DFT results

We ran PET-OMAD-S (machine-learned potential) on Au3AsTe4 in I-42m, #121 (biaxially strained by +0.75% in the (001) plane) (remark: without LO-TO splitting) and found that its highest zone-center phonon frequency is 178 cm-1.

We ran PBEsol on NaLiSn2F6 in R3 and found that its bulk modulus is 18 GPa.

When PbCd2S3 in Imm2, #44 (+4.5% [001] uniaxial strain, lateral dimensions fixed) is calculated with r2SCAN, the lowest optical phonon at the zone centre (negative if imaginary) is 34.30 cm⁻¹, the mean electronic relative permittivity is 5.786 and the long-wavelength refractive index (mean over directions) is 2.405.

When RhAsSe in Pca2_1, #29 is calculated with PBEsol, the lowest optical phonon at the zone centre (negative if imaginary) is 122.5 cm⁻¹, the mean electronic relative permittivity is 20.67, the mean lattice thermal conductivity at 300 K is 26.08 W/(m K), the mean lattice thermal conductivity at 300 K with a single isotope of each element is 27.65 W/(m K) and the long-wavelength refractive index (mean over directions) is 4.547.

We ran PET-MAD-S 1.6 (machine-learned potential) on ordered Hf0.5Zr0.5VSi in I4mm, #107 (remark: without LO-TO splitting) and found that its highest zone-center phonon frequency is 375 cm-1.

We ran r2SCAN on VO3 in R-3m and found that its formation energy is -1.76 eV/atom.

We ran PBEsol on SnB2TiO6 in R-3, #148 (biaxially strained by +1.6% in the (11-20) plane) and found that its lowest optical phonon at the zone centre (negative if imaginary) is -76.62 cm⁻¹, its mean electronic relative permittivity is 5.752 and its long-wavelength refractive index (mean over directions) is 2.398.

When Ta2GaC in R3m, #160 is calculated with PBEsol, the formation energy is -0.59 eV/atom.

When Y5C in C2/m, #12 is calculated with HSE12s, the density of states within about 0.4 eV of the Fermi level is 1.051 states/eV per atom.

We ran r2SCAN on CaZnMg2O4 in Pmm2, #25 and found that its highest zone-centre vibration of the computed cell is 579.4 cm⁻¹ and its energy of mixing from CaMgO2 and ZnMgO2 in the Pmmn structure is 32.69 meV/atom.

We ran PBEsol on lonsdaleite Si (-0.5% uniaxial strain parallel to [0001]) (remark: without LO-TO splitting) and found that its highest zone-center phonon frequency is 506 cm-1. Measurements on unstrained Si (4-layer polytype, P63/mmc) find a highest zone-centre phonon of 516 cm⁻¹ (powder, Raman at room temperature).

When HfRh2Zn in I4/mmm (on the lattice of TaRh2Zn) is calculated with PBEsol (remark: without LO-TO splitting), the highest zone-center phonon frequency is 210 cm-1.

When TiV5 in C2/m, #12 is calculated with HSE06 (remark: doubtful: it relaxed to a cell whose proportions differ from the given one's by over 8%), the density of states within about 0.2 eV of the Fermi level is 1.018 states/eV per atom.

We ran SevenNet-0 (machine-learned potential) on ordered SrHf0.5Zr0.5O3 in Pm, #6 and found that its volume is 19.1 Å³/atom.

We ran optPBE-vdW on Fe3Se in Cmcm, #63 (remark: doubtful: it relaxed to a cell whose proportions differ from the given one's by over 8%) and found that its formation energy is 0.15 eV/atom.

When Nb4GaSiN2 in P-6m2, #187 is calculated with MS2 (remark: doubtful: it includes the strain energy of another functional's geometry), the formation energy is -0.74 eV/atom.